First-principles data

NbAu4 (space group I4/mmm) / OFR2 / calculated band gap: 0.00 eV
tetragonal BaCuNiP$_4$ (space group I$\bar{4}$m2, tetragonal) / HSE / calculated band gap: 0.00 eV
trigonal Ta$_2$TiSiC$_4$(11$\bar{2}$0) surface (space group P3m1, trigonal), film thickness 8.2 Å / HISS / calculated band gap: 0.00 eV
tetragonal In$_2$GaAsSb$_2$ (space group I$\bar{4}$m2, tetragonal) / HISS+SOC / calculated band gap: 0.22 eV
LaIrRhSb2 (space group P4/nmm), (100) surface, 9.1 Å film / HSE / calculated band gap: 0.00 eV
tetragonal Rh$_8$In(100) surface (space group I4/mmm, tetragonal), film thickness 8.1 Å / MVS / calculated band gap: 0.00 eV
monoclinic Y$_6$ZnSe$_5$(010) surface (space group C2/m, monoclinic), film thickness 12.1 Å / HSE / calculated band gap: 0.00 eV
orthorhombic AgAlS$_2$(010) surface (space group Pna2$_1$, orthorhombic), film thickness 3.9 Å / GW (G0W0@PBE) / calculated band gap: 4.91 eV [experimental value: bulk AgAlS2 (I-42d): band gap = 3.13 eV (single crystal, room-temperature gap)]